Ti₄IrNi₃Si₄ (space group #6), neutral point defect V_Ni (site 1 of 3), 24-atom supercell, elemental reference states by LDA (remark: doubtful: it includes the strain energy of another functional's geometry) => formation enthalpy 2.79 eV
NbW2CN2 (space group C2), neutral N interstitial, 24-atom cell by PBEsol => electronic density of states near the Fermi level (within about 0.4 eV) 0.272 states/eV per atom
fluorite-type PtSn2 (space group Fm-3m) by WC => electronic density of states near the Fermi level (within about 0.2 eV) 0.355 states/eV per atom, mean carrier speed at the Fermi energy 8.946 10⁵ m/s
ordered Cd₀.₂₅Zn₀.₇₅O (space group #6) by r²SCAN => lattice parameter a 5.371 Å, unit-cell edge length b 3.308 Å, c-axis lattice parameter 5.819 Å, mass density 5.984 g cm⁻³, mean NN distance 1.992 Å, average distance from Cd to its 4 nearest neighbors 2.177 Å
ilmenite-type NaNbO₃ (space group #148), (101̄1) slab, slab thickness = 17.7 Å by PBEsol => mean NN distance 1.970 Å, height difference between the highest and lowest nuclei in the film 17.26 Å, closest atom–atom distance 1.769 Å
In₅AlP₆ (space group #115), neutral point defect Al_In (site 3 of 3), 24-atom supercell, elemental reference states by PBE => formation enthalpy -0.72 eV
monoclinic Cu₂GeS₃, (010) slab, slab thickness = 16.7 Å by PET-OMat-S (machine-learned potential) => surface formation energy 0.36 J/m²
HfGeSi₄N₈ (space group #82) by PBE => formation energy per atom -0.84 eV per atom
tetragonal BaNi2As2 (space group I4/mmm), (101) surface, 11.6 Å film by PW91 => calculated band-gap energy 0.00 eV [experiment: bulk BaNi2As2 (I4/mmm): band gap = 0 eV (metallic, no gap)]
ordered Ba₀.₅Sr₀.₅Ga₁.₅Al₀.₅ (space group #156), (112̄0) slab, slab thickness = 8.8 Å by LDA (remark: doubtful: it includes the strain energy of another functional's geometry) => surface formation energy 1.05 J/m²
ordered PbS₀.₅Te₀.₅ (space group #166), (112̄0) slab, slab thickness = 8.9 Å by LDA => calculated minimum direct energy gap 1.230 eV
Li3InCo2O6 (space group C2/m) by r²SCAN => formation energy per atom -1.76 eV per atom